K$_6$MnTe$_4$ in P6$_3$mc, no. 186 (spins ferromagnetic) was studied in DFT-PBEsol, where its V/N equals 38.4 Å3/atom. Experiment gives K6MnTe4 (P63mc) a volume of 39.30 Å³/atom (diffraction).
CoNiSi$_8$V$_2$ in R3m, no. 160 (-1% biaxial strain in the (0001) plane) was studied in PET-MAD-S 1.6 (machine-learned potential), where its V/N equals 13.6 Å3/atom.